DFT results

GeGa4Te7 (space group P-3m1) / rev-vdW-DF2 / volume: 27 Å³ per atom
Cd3SeTe2 (space group P3m1), at 3 GPa / PET-MAD-S 1.6 (machine-learned potential) / volume: 31 Å³ per atom
Mo4GaAlC2 (space group P-6m2) / PBEsol / volume: 13 Å³ per atom
NbCu (space group P-6m2) / SCAN / volume: 15 Å³ per atom
Al4B4N5As3 (space group P3m1) / PBE / volume: 12 Å³ per atom
ordered WSe0.75Te1.25 (space group P3m1) / rev-vdW-DF2 / volume: 24 Å³ per atom
MoCoSi (space group P-62m) / PET-MAD-S 1.6 (machine-learned potential) / volume: 12 Å³ per atom
Mg2CdZnS4 (space group Pm) / PBE / volume: 23 Å³ per atom
ScLuO3 (space group R-3c) / PBE / volume: 13 Å³ per atom
Al6Sb5As (space group Pm), uniaxial strain ε = +1.5% along [100] / PET-MAD-S 1.6 (machine-learned potential) / volume: 29 Å³ per atom
GaN (space group P63/mmc) / PBEsol / volume: 10 Å³ per atom [measured: GaN (P63mc): volume 11.52 Å³/atom (diffraction)]
ordered CdSe0.5Te0.5 (space group P3m1), -1% (11-20) biaxial strain / Stillinger-Weber (force field) / volume: 30 Å³ per atom
TiNb5W2C4 (space group Pm), uniaxial strain ε = +1.6% along [001] / PBEsol / volume: 13 Å³ per atom
LaAlO3 (space group P21/m) / MACE-MPA-0 (machine-learned potential) / volume: 14 Å³ per atom [measured: LaAlO3 (Pm-3m): volume 11.11 Å³/atom (diffraction)]
Cd2Zn3Se4Te (space group Imm2), +1.5% biaxial strain in the (001) plane / PET-OMAD-S+D3(BJ) (machine-learned potential) / volume: 25 Å³ per atom
Ta2O5 (space group Cmmm) / optB88-vdW / volume: 14 Å³ per atom [measured: Ta2O5 (Pmmm): volume 12.73 Å³/atom (diffraction)]
GaB7N8 (space group Imm2) / r2SCAN+D3(BJ) / volume: 10 Å³ per atom
MoAg (space group Cmmm) / TPSS / volume: 16 Å³ per atom
CuNiSe2 (space group P3m1), +1% (0001) biaxial strain / r2SCAN / volume: 19 Å³ per atom
Cu4Cl3Br (space group P3m1) / GFN1-xTB (tight binding) / volume: 22 Å³ per atom
ScInO3 (space group R32), -1.5% (0001) biaxial strain / PBE / volume: 12 Å³ per atom
KAgBr2 (space group P-3m1), under 2 GPa pressure / r2SCAN / volume: 28 Å³ per atom
GaVSe4 (space group Cmmm) / PBEsol / volume: 22 Å³ per atom
Ag2NiFeF7 (space group Imma) / PBE+U / volume: 14 Å³ per atom
GeSi2O6 (space group C222), uniaxial strain ε = +0.5% along [001] / PET-OMat-S (machine-learned potential) / volume: 15 Å³ per atom
Sr2ZrNbO6 (space group P4/mmm) / SevenNet-l3i5 (machine-learned potential) / volume: 14 Å³ per atom
Zr2SiN4 (space group Fd-3m) / MACE-MPA-0 (machine-learned potential) / volume: 12 Å³ per atom
Ti3NbSi4 (space group Pmmm) / PBEsol / volume: 14 Å³ per atom
TiTa7Al2C6 (space group P3m1) / r2SCAN / volume: 13 Å³ per atom
YPdZnAl (space group F-43m) / MACE-MPA-0 (machine-learned potential) / volume: 18 Å³ per atom
SrNbSbS6 (space group P312), uniaxial strain ε = +3% along [0001] / MACE-MPA-0 (machine-learned potential) / volume: 26 Å³ per atom
orthorhombic perovskite SrHfO3 (space group Pnma) / PET-MAD-S 1.6+D3(BJ) (machine-learned potential) / volume: 14 Å³ per atom